Calculated properties

Mo4S5Te3 (space group Pm, monoclinic), +1% uniaxial strain along [010]; PBE+D3(BJ); mean atomic volume: 20 Å³/atom
MgZnSn2O6 (space group R3, rhombohedral); PET-OMAD-S (machine-learned potential); lowest zone-centre optic mode frequency (negative when imaginary): 123.4 cm-1
Sc2CH2 (space group I-4m2, tetragonal); PBE0; calculated E_g^dir: 3.086 eV
TiWN2 (space group R-3m, rhombohedral); PBE; E_f: -0.8 eV atom⁻¹
AlH3 (space group R-3c, rhombohedral), -0.8% biaxial strain in the (0001) plane; HSEsol; calculated band gap: 3.1 eV; vs measured: unstrained AlH3 (R-3c): optical gap 3.72 eV (powder, UV-vis diffuse reflectance absorption edge)
AgCuCl2 (space group P3m1); AM05; electron effective mass: 0.26 m₀
TlKMnF4 (space group I4mm, tetragonal); PBEsol; net magnetization: 0.7 μB per atom
SrAl2HfO6 (space group P4/mmm, tetragonal); PBE (remark: doubtful); harmonic average of the effective mass of holes over crystal directions: 0.863 m₀
FeCo2 (space group C2/m, monoclinic), +3% biaxial strain in the (001) plane; PW91; net magnetization: 2.0 μB per atom
ScGaMgO4 (space group R3m); SevenNet-0 (machine-learned potential); E_f: -2.7 eV atom⁻¹
Zn3S2Se (space group P3m1, trigonal), +3.6% biaxial strain in the (0001) plane; PBEsol; calculated E_g^dir: 1.324 eV
Hf2ZrTiO8 (space group C222, orthorhombic); r2SCAN; calculated E_g^dir: 3.464 eV
sphalerite (ZnS); GW (G0W0@PBE); calculated E_g^dir: 3.510 eV; vs measured: band gap 3.84 eV (β, zincblende)
Be3Cd4SeTe6 (space group Cm, monoclinic); PBE+D3; electron effective mass: 0.14 m₀
SnGeSe2 (space group Pmc21, orthorhombic), -0.75% biaxial strain in the (001) plane; GW (G0W0@PBEsol); calculated band gap: 0.7 eV
Ba2ZrVO6 (space group P4/mmm, tetragonal); PBE; near-Fermi-level density of states (DOS, window half-width ≈ 0.2 eV): 0.262 states/eV per atom; electron spin polarization in an energy window around E_F: 99.50 %; maximum site-projected spin moment: 0.947 μ_B
LiTaO3 (space group R-3c, rhombohedral), +3% biaxial strain in the (0001) plane; HSE06@PBE; calculated E_g^dir: 4.985 eV; vs measured: unstrained LiTaO3 (R3c): smallest direct gap 4.9 eV (298 K)
wurtzite InSb (space group P63mc); PET-OMat-S (machine-learned potential); mean atomic volume: 37 Å³/atom; vs measured: InSb (F-43m): volume 33.85 Å³/atom (diffraction)
LiNbO3-type MnTiO3, -3% biaxial strain in the (0001) plane; PBE (remark: doubtful); electron effective mass: 2.29 m₀
K2LiFeH6 (space group P4/mmm, tetragonal); PBE; near-Fermi-level density of states (DOS, window half-width ≈ 0.2 eV): 0.527 states/eV per atom; electron spin polarization in an energy window around E_F: -80.72 %; maximum site-projected spin moment: 2.388 μ_B
GeBi2Sb2Te7 (space group P3m1, trigonal), +1.5% biaxial strain in the (0001) plane, other dimensions held; rev-vdW-DF2; strain energy: 4.022 meV per atom; mean biaxial stress (tension positive): 1.318 GPa
In5Sb4As (space group Imm2, orthorhombic); PBE; G_VRH: 20.12 GPa; Young's modulus (Voigt–Reuss–Hill average): 51.40 GPa
GeSb2Te4 (space group R-3m, rhombohedral), -1% uniaxial strain along [1-100]; SevenNet-l3i5 (machine-learned potential); mean atomic volume: 31 Å³/atom
Sn3Si5Ge8 (space group Cm), Cm order with 29% unlike pairs; revTPSS (remark: doubtful: it includes the strain energy of another functional's geometry); E_f: 0.1 eV atom⁻¹
TiPI (space group P3m1); vdW-DF2; C13: 8.99 GPa; C33: 32.67 GPa; C44: 6.19 GPa; Poisson's ratio from the Hill-averaged bulk and shear moduli: 0.268
NdMn6Ge6 (space group P6/mmm, hexagonal); PBE; E_f: -0.3 eV atom⁻¹
Bi2RuAlO6 (space group P4/mmm), on the lattice of Bi2RuTiO6; PBEsol; near-Fermi-level density of states (DOS, window half-width ≈ 0.2 eV): 0.350 states/eV per atom; electron spin polarization in an energy window around E_F: -34.35 %; maximum site-projected spin moment: 0.799 μ_B
NaBiNb2O6 (space group Fm-3m, cubic); PBEsol; near-Fermi-level density of states (DOS, window half-width ≈ 0.2 eV): 0.331 states/eV per atom
Ga4TeSe3 (space group P3m1, trigonal), -2.25% uniaxial strain along [1-100]; HSE06@PBE; calculated E_g^dir: 1.084 eV
LaLiOS (space group P4/nmm, tetragonal); PBEsol; E_f: -2.5 eV atom⁻¹
NbTaC2 (space group P-6m2, hexagonal); PBE; mean atomic volume: 13 Å³/atom
wurtzite CdTe (space group P63mc, hexagonal); PET-OMAD-S (machine-learned potential); mean atomic volume: 34 Å³/atom; vs measured: CdTe (F-43m): volume 34.01 Å³/atom (diffraction)